## CdSiO3 (space group Pmn2_1), at 2 GPa
HSE06 results
computed band gap: 3.61 eV
experiment: CdSiO3 (P21/c) at ambient pressure: band gap 5.1 eV (powder, 10 K, synchrotron UV-VUV luminescence excitation edge)

## HfW4C5 (space group R-3m)
PBE results
remark: doubtful
density of states within about 0.2 eV of the Fermi energy: 0.420 states/eV per atom

## CdCl2-type CoCl2 (space group R-3m)
rev-vdW-DF2 results
calculated density: 3.603 g/cm³
average distance from each atom to its closest neighbor: 2.414 Å
a-axis length: 3.474 Å
cell parameter along the c axis: 17.17 Å
average of the 4 shortest interatomic distances from the Co site: 2.414 Å
experiment: density 3.356 g/cm³ (given as specific gravity), a = 3.54 Å (CdCl2 type)

## ordered Hf0.25Zr0.75Si2 (space group C222), using the HfTi3Si8 cell parameters
vdW-DF-cx results
density of states within about 0.4 eV of the Fermi energy: 0.311 states/eV per atom